First-principles data

With DFT (r2SCAN), we obtain for Gd2Zn17 [R-3m] an energy of formation of -0.3 eV per atom.
With DFT (r2SCAN), we obtain for Li2InPS4 [I-42m] an energy of formation of -0.8 eV per atom.
With r²SCAN+U, we obtain for Ba3Ni2O4(PO4)2 [R-3m] an energy of formation of -2.4 eV per atom.
With HSEsol, we obtain for Cs2CuSb [Cmcm] an energy of formation of -0.3 eV per atom.
With r²SCANh, we obtain for Rb2PdAu2(CN)4 [P-1] an energy of formation of 0.0 eV per atom.
With r²SCAN+rVV10, we obtain for Na2NiOsO6 [P21/c] an energy of formation of -1.4 eV per atom.
Calculations on RbZn4P3 [P4/mmm] with DFT (r2SCAN) yield an energy of formation of -0.4 eV per atom.
With r²SCAN+rVV10, we obtain for NaSnC3 [P-3m1] an energy of formation of -0.1 eV per atom.
Calculations on Sr3N2Te [R3c] with DFT (r2SCAN) yield an energy of formation of -0.9 eV per atom.
Calculations on Ti7Sb [Im-3m] with DFT-PBE yield an energy of formation of -0.1 eV per atom.
Calculations on B33 ZrPt with DFT-PBE yield an energy of formation of -1.1 eV per atom. In the lab, ZrPt (Cmcm) shows a formation enthalpy of -190 kJ/mol.
Calculations on CeTa2B3 [Cmcm] with DFT-PBE yield an energy of formation of -0.7 eV per atom.
With r²SCAN+U, we obtain for CsRbMnF6 [F-43m] an energy of formation of -2.9 eV per atom.
With DFT-PBE, we obtain for Cs2KCoCl6 [Fm-3m] an energy of formation of -1.5 eV per atom.
With HSEsol, we obtain for CsBaBr3 [P21/m] an energy of formation of -2.2 eV per atom.
With DFT (r2SCAN), we obtain for YPt5P [P4/mmm] an energy of formation of -0.9 eV per atom.
Calculations on chromium(III) fluoride [Im-3] with r²SCAN+U yield an energy of formation of -3.0 eV per atom. When CrF3 (hexagonal, R-3c) is measured, the formation enthalpy is -1159 kJ/mol (298 K).
With DFT-PBE, we obtain for CsRb4Au5 [I4/m] an energy of formation of -0.3 eV per atom.
With DFT (r2SCAN), we obtain for CsCl-type nickel beryllide an energy of formation of -0.5 eV per atom.
With r²SCAN+rVV10, we obtain for cobalt chloride [Cmce] an energy of formation of -1.1 eV per atom. As measured, CoCl2 (R-3m) has a formation enthalpy of -313 kJ/mol (298 K, assessed thermochemical data).
With rev-vdW-DF2, we obtain for TlOH [P21] an energy of formation of -0.8 eV per atom. Experiment gives TlOH (phase not stated) a formation enthalpy of -57.44 kcal/mol (298 K).
Calculations on low-temperature Mn4Al11 with DFT-PBE yield an energy of formation of -0.3 eV per atom. Measurements on it find a formation enthalpy of -318.1 kJ/mol.
Calculations on NaScAs2O7 [C2] with DFT (r2SCAN) yield an energy of formation of -2.1 eV per atom.
With DFT (r2SCAN), we obtain for LiEu2CuSb2 [Pmma] an energy of formation of -0.9 eV per atom.
Calculations on beryllium perrhenate [P-3m1] with r²SCAN+rVV10 yield an energy of formation of -1.9 eV per atom.
Calculations on NiPtF6 [Fdd2] with DFT-PBE yield an energy of formation of -1.5 eV per atom.
With hybrid DFT (HSE06), we obtain for ZnBe4O5 [P21] an energy of formation of -2.6 eV per atom.
With r²SCAN+rVV10, we obtain for Rb3LiPb2O6 [C2/m] an energy of formation of -1.4 eV per atom.
With DFT (r2SCAN), we obtain for NaNiCo2O6 [C2/m] an energy of formation of -1.3 eV per atom.
Calculations on Cs2AgF5 [C2/m] with DFT (r2SCAN) yield an energy of formation of -2.1 eV per atom.
With DFT-PBE, we obtain for Cu3TeS4 [P-43m] an energy of formation of -0.1 eV per atom.
Calculations on Cr(SO4)F [C2/c] with r²SCAN+U yield an energy of formation of -2.0 eV per atom.